Formula; Space group; System; Method; Remark; Result; experiment
Br6 In1 Tl1; R-3, No. 148; -; SevenNet-0 (machine-learned potential); -; incompressibility 6 GPa; -
LaAlSe3; R-3c; -; DFT-PBEsol; -; cell volume per atom 23.3 Å³ per atom; -
ε-iron monosilicide; P213, No. 198; -4.5% biaxial strain parallel to (110); DFT-PBEsol; -; optical extinction coefficient at a wavelength of 193 nm 2.408; -
brookite TiO2; Pbca; +0.75% biaxial strain in the (001) plane; DFT-r2SCAN; -; cell volume per atom 10.9 Å³ per atom; unstrained TiO2 (Pbca): volume = 10.72 Å³/atom (diffraction)
NbSe2; Pa-3; -; rVV10; -; formation energy per atom -0.40 eV per atom; -
CrMoSi2C4; P3m1; -; MS-PBEl; -; "DOS within ~0.4 eV of E_F 0.226 states/eV per atom; spin polarisation of the electronic states near the Fermi level 5.93 %; largest on-site spin moment 2.105 Bohr magnetons"; -
hexagonal chromium disilicide; -; -1% axial strain in the [0001] direction; DFT-r2SCAN; -; cell volume per atom 11.5 Å³ per atom; unstrained CrSi2 (P6422): volume = 12.02 Å³/atom (diffraction)
C10H22 (decane); P-1, No. 2; pressure: 1 GPa; non-SCC DFTB+LJ (tight binding); doubtful; electron effective mass 9.14 m₀; -
Ag2 Ir1 Sc4 Zn1; R-3m, No. 166; pressure: 4 GPa; DFT (LDA); -; DOS within ~0.2 eV of E_F 0.728 states/eV per atom; -
ZnV2O6 (zinc metavanadate); C2, No. 5; -2% axial strain in the [100] direction; DD-r²SCANH; -; calculated lowest direct band-gap energy E_dir 4.665 eV; unstrained ZnV2O6 (C2/m): smallest direct gap = 2.6 eV (powder, diffuse reflectance)
Co1 Ir7 Pd4; C2, No. 5; -; MACE-MPA-0 (machine-learned potential); -; lowest q = 0 optical phonon frequency ν_opt (minus sign if imaginary) 90.16 1/cm; -
SiTe (silicon monotelluride); Cmc21, No. 36; -; rev-vdW-DF2; -; calculated bandgap 0.38 eV; SiTe (amorphous): optical gap = 1.24 eV (mobility edge to mobility edge transition, pump-probe reflectivity)
ScPt6Ag; P4/mmm; -0.8% biaxial strain in the (001) plane; r²SCAN-L; -; cell volume per atom 16.0 Å³ per atom; -
CSe2 (carbon diselenide); R-3c, No. 167; pressure: 1 GPa; r²SCAN+D3(BJ); -; cell volume per atom 26.5 Å³ per atom; -
S2 Sc2 Se1; Immm, No. 71; +4.5% shear, axes [001] and [100]; DFT-PBEsol; -; "hole effective mass (harmonic mean over directions) 0.319 m₀; E_strained − E_unstrained 6.398 meV per atom; shearing stress (τ) 2.068 GPa"; -
CdC2N2S2; C2/c; -; PET-OMAD-S (machine-learned potential); -; lowest q = 0 optical phonon frequency ν_opt (minus sign if imaginary) 52.54 1/cm; -
Ge1 Mn1 Rh1 Ru1; F-43m, No. 216; -1% biaxial strain parallel to (001); DFT-r2SCAN; -; calculated bandgap 0.00 eV; -
Mo3 S7 Ta1 Te1; P3m1, No. 156; -; mBEEF; -; DOS within ~0.4 eV of E_F 0.237 states/eV per atom; -
Co3 Pt2 Si4; P3m1, No. 156; -; PET-OMat-S (machine-learned potential); without LO-TO splitting; highest optical phonon frequency at Γ 379 1/cm; -
GeZr2C2Sn; I-4m2; -; DFT-r2SCAN; -; formation energy per atom 0.25 eV per atom; -
C36H30O6; P-1, No. 2; -; rVV10; doubtful: the cell isn't fully relaxed; formation energy per atom -0.16 eV per atom; -
Pd1 Sn1 Ti6; P-3, No. 147; -; HSEsol; doubtful: it includes the strain energy of another functional's geometry; configurational energy (Pm-3 ordering taken as zero) -17.19 meV per atom; -
Pt3 S4 Se6 V2; P3m1, No. 156; -; HSE06+D3(BJ); -; magnetic moment per atom 0.14 μ_B/atom; -
Ca1 Ga2 Li2 Y1; P-3m1, No. 164; -; PET-OMat-S (machine-learned potential); -; lowest q = 0 optical phonon frequency ν_opt (minus sign if imaginary) 91.55 1/cm; -